{"formula": "Au", "xc": "r²SCAN", "density of states within about 0.4 eV of the Fermi level [states/eV per atom]": 0.300, "Drude plasma energy (mean over directions) [eV]": 9.249, "resistivity times mean free path, ρλ (mean over directions) [10⁻¹⁶ Ω m²]": 8.377, "expt.": "plasma energy = 8.6 eV (Drude model)"}
{"formula": "IrPtGeSi", "sg": "Pmn21", "xc": "MACE-MPA-0 (machine-learned potential)", "volume [Å³ per atom]": 16}
{"formula": "WRuN(100)", "sg": "P4/nmm", "case": "d_slab = 4.2 Å", "xc": "PET-OMat-S (machine-learned potential)", "surface energy [J/m²]": 2.1}
{"formula": "Sr₂ZrTiO₆", "sg": "I4/m", "xc": "MACE-MPA-0 (machine-learned potential)", "formation energy [eV per atom]": -3.3}
{"formula": "Ga₂Al₂GeO₈", "sg": "C2/m", "xc": "HSE06@PBE", "theoretical widest gap near the Fermi level [eV]": 4.945, "theoretical gap between filled and empty levels [eV]": 4.945}
{"formula": "Ga₂PSb", "sg": "P3m1", "case": "Pb_Ga (next to 3 P and 1 Sb), site fraction 1/18", "xc": "r²SCAN", "lattice constant a [Å]": 4.124, "lattice constant c [Å]": 6.783, "mean distance from the doped site to its 4 nearest neighbours [Å]": 2.800, "change in volume per atom [%]": 2.445}
{"formula": "HgTiN2", "sg": "P3m1", "case": "O substituting for N (4-fold site), 1 in 18", "xc": "LDA", "remark": "doubtful: it includes the strain energy of another functional's geometry", "substitution energy [eV]": -2.0}
{"formula": "MgZnSSe", "sg": "P3m1", "case": "Sb_S (next to 4 Zn), site fraction 1/12", "xc": "PBE", "substitution energy [eV]": 2.7}
{"formula": "Cd₂Sb₂O₇", "sg": "Fd3̄m", "case": "V_Sb×, cell size N_atoms = 44", "xc": "PBEsol+D3(BJ)", "net spin moment of the cell [μB]": 5, "largest spin moment on one atom [μB]": 0.882}
{"formula": "Mg₄SSe₃", "sg": "Pm", "case": "V_S×, 32-site supercell, all Δμ = 0 relative to the elemental phases", "xc": "MACE-MPA-0 (machine-learned potential)", "formation energy [eV]": 4.5}
{"formula": "HfO₂", "case": "(100) film, around 9 Å in thickness", "xc": "r²SCAN", "theoretical band gap [eV]": 3.8}
{"formula": "GeSi₂C₂Sn", "sg": "P3m1", "case": "Al_Ge, site fraction 1/4", "xc": "PBEsol", "density of states within about 0.4 eV of the Fermi level [states/eV per atom]": 0.144}
{"formula": "VO₂", "case": "(100) film, around 9 Å in thickness", "xc": "LDA", "theoretical band gap [eV]": 0.0}
{"formula": "WMoTe₄", "sg": "Cm", "case": "sheet, 2 layers thick", "xc": "vdW-DF-cx", "mean electron effective mass [electron masses]": 0.48}
{"formula": "ScInAlN₃(010)", "sg": "Imm2", "case": "d_slab = 8.9 Å", "xc": "PBE", "theoretical band gap [eV]": 1.6}
{"formula": "Zn₂Sc₃GaO₈", "sg": "R3̄m", "xc": "MACE-MPA-0+D3(BJ) (machine-learned potential)", "shear modulus (Hill average) [GPa]": 71.64, "Young's modulus (Hill average) [GPa]": 188.8, "highest zone-centre vibration of the computed cell [cm⁻¹]": 631.0, "energy of mixing from ZnGa2O4 and ZnSc2O4 in the Fd-3m structure [meV/atom]": 22.87, "Poisson's ratio (Hill average)": 0.318, "longitudinal speed of sound in a polycrystal [km/s]": 7.555}
{"formula": "ScInGaAlO6", "sg": "R3", "xc": "LAK", "remark": "doubtful: it includes the strain energy of another functional's geometry", "formation energy [eV per atom]": -2.8}
{"formula": "CoTiO3", "sg": "R-3", "case": "(0001) surface, 13.8 Å film", "xc": "SevenNet-0 (machine-learned potential)", "surface energy [J/m²]": 0.6}
{"formula": "WMoSe₄", "sg": "Cm", "case": "sheet, 1L", "xc": "PBE0@PBE", "ionization potential [eV]": 5.7}
{"formula": "SnPbGe₂", "sg": "Pmm2", "case": "In_Sn, with 12.5% indium", "xc": "r²SCAN", "density of states within about 0.4 eV of the Fermi level [states/eV per atom]": 0.189}
{"formula": "Mo₆InAs", "sg": "Pm3̄", "case": "V_As×, 32-site supercell, all Δμ = 0 relative to the elemental phases", "xc": "PBE", "formation energy [eV]": 2.9}
{"formula": "Hf₂ZrSi₃N₈", "sg": "P1", "xc": "PET-OMat-S (machine-learned potential)", "transverse speed of sound in a polycrystal [km/s]": 3.442, "elastic Debye temperature [K]": 500.7}
{"formula": "rutile-type CoF₂(100)", "case": "d_slab = 4.6 Å", "xc": "PBE+U", "remark": "doubtful: it includes the strain energy of another functional's geometry", "surface energy [J/m²]": 1.5}
{"formula": "Tl₃Al₃Se₅Te", "sg": "Cm", "xc": "HSE06@PBE", "theoretical band gap [eV]": 1.3}
{"formula": "Mo₃SeS₅", "sg": "Cm", "xc": "MACE-MPA-0+D3(BJ) (machine-learned potential)", "bulk modulus [GPa]": 75}
{"formula": "HgTe(110)", "sg": "F4̄3m", "case": "d_slab = 14.1 Å", "xc": "LAK", "theoretical smallest direct gap [eV]": 0.415, "expt.": "bulk HgTe (F-43m): band gap = 0 eV (a semimetal, at an unstated temperature)"}
{"formula": "Li3SbSe3", "sg": "R-3", "xc": "LAK", "mean electron effective mass [electron masses]": 0.67}
{"formula": "H-LaBO3", "sg": "P21/m", "case": "(010) surface, 7.7 Å film", "xc": "HSE06", "theoretical smallest direct gap [eV]": 5.301}
{"formula": "Sb₂Te₃", "sg": "R3̄m", "case": "sheet, 2 layers thick", "xc": "HSE06+D3(BJ)", "theoretical band gap [eV]": 0.6, "expt.": "bulk Sb2Te3 (tetradymite, R-3m): band gap = 0.3 eV (298 K)"}
{"formula": "Bi₄Sb₄SeS₅Te₆", "sg": "Pm", "xc": "LDA", "mean electron effective mass [electron masses]": 0.22}
{"formula": "TiSi2TaC4", "sg": "P3m1", "case": "Pb substituting for Ti, 1 in 4", "xc": "MACE-MPA-0 (machine-learned potential)", "substitution energy [eV]": 4.3}
{"formula": "MnP-type NiSi", "sg": "Pnma", "case": "(100) surface, 7.6 Å film", "xc": "LDA", "remark": "doubtful: it includes the strain energy of another functional's geometry", "surface energy [J/m²]": 2.6}